Simulation summary

According to r2SCAN-L, Cs2PbS4Zn2 (C2/m) (under biaxial strain of +0.8% in the (001) plane) has a volume of 28.0 Å³ per atom.

According to DFT (r2SCAN), V5RhIn2 (P-4m2) has a volume of 15.0 Å³ per atom.

According to r2SCAN+rVV10, SnPSe (Pnna) (-3% biaxial strain in the (001) plane, other dimensions held) has an electron effective mass m* of 0.56 m0.

According to hybrid DFT (HSE06), ordered CaS0.8Se0.2 (C2/m) has a shortest center-to-vertex distance in the Se coordination polyhedron of 2.918 Å and a maximum first-shell bond length around selenium of 2.925 Å.

According to GAM, AlCo5IrMo (Amm2) has an electronic DOS in a window of about ±0.2 eV centered on the Fermi energy of 1.372 states/eV per atom.

According to DFT (r2SCAN), Ge4NdRh6 (P-6m2) has an electronic DOS in a window of about ±0.4 eV centered on the Fermi energy of 0.399 states/eV per atom.

According to DFT (r2SCAN), Nb4GaC2P (P-6m2) (at 3 GPa) has an a-axis length of 3.222 Å, a c lattice constant of 12.35 Å, a volumetric mass density of 7.424 g cm⁻³ and an average distance from each atom to its closest neighbor of 2.312 Å.

According to SevenNet-l3i5 (machine-learned potential), CdO8S2Sr (R-3) has a bulk elastic modulus of 52 GPa.

According to DFT (r2SCAN), Pb2YFe3O8 (P4/mmm) (on the lattice of Ba2YFe3O8) has an average distance from each atom to its closest neighbor of 2.090 Å and an average distance from the Pb site to its 12 nearest neighbors of 2.929 Å.

According to DFT-PBEsol, W5TiNi2 (P-4m2) has a calculated VBM–CBM gap of 0.00 eV.

According to MACE-MPA-0 (machine-learned potential), ZrCo2P2 (I4/mmm) (remark: without LO-TO splitting) has a highest optical phonon frequency at Γ of 410 cm⁻¹.

When AuCl3 (P21/c) is measured, a = 6.57, b = 11.04, c = 6.44 Å (X-ray cell quoted from Acta Cryst. 11, on the paper's own axes). When unstrained AuCl3 (monoclinic, P21/c) is measured, the density is 4.7 g/cm³ (298 K). According to r2SCAN+D3(BJ), AuCl3 (P21/c) (under biaxial strain of +1.5% in the (001) plane) has an a-axis length of 6.572 Å, a c lattice constant of 6.276 Å, a volumetric mass density of 4.794 g cm⁻³, an average distance from each atom to its closest neighbor of 2.283 Å, a shortest center-to-vertex distance in the Cl coordination polyhedron of 2.257 Å and a maximum first-shell bond length around chlorine of 2.356 Å.

At the r2SCAN+D3(BJ)-ATM+SOC level, SbSc (P63/mmc) (starting from the wurtzite structure) shows an electronic DOS in a window of about ±0.2 eV centered on the Fermi energy of 0.091 states/eV per atom and an energy relative to the rock-salt phase of 243.9 meV/atom.

According to HISS, Hf4IrZn3 (Pmmm) has a θD from the mean sound velocity of 276.4 K.

At the MACE-MPA-0 (machine-learned potential) level, B3Ga4N7 (R3) shows a formation energy per atom of -0.60 eV atom⁻¹.

At the revTPSS level, Mn6FeInO2 (Fm-3m) shows a net magnetization of 2.28 μB per atom.